Calculated properties

[r2SCANh] CoTa2O6 (space group P42/mnm): calculated min. direct gap = 3.34 eV [experimental value: optical gap = 3.22 eV (taking the gap as direct, at an unstated temperature, by diffuse reflectance, on a powder)]
[PBE0] sperrylite (PtAs2), r²SCAN-relaxed geometry: calculated min. direct gap = 1.95 eV
[HSE06+D3] monoclinic TaCl3 (space group C2/m): calculated min. direct gap = 1.36 eV
[G0W0@r2SCAN, plus r2SCAN's shift by spin-orbit coupling] wurtzite ZnS (space group P63mc), on the r2SCAN structure: calculated min. direct gap = 3.75 eV [experimental value: band gap = 3.91 eV (2H, 2 K, gap at Gamma)]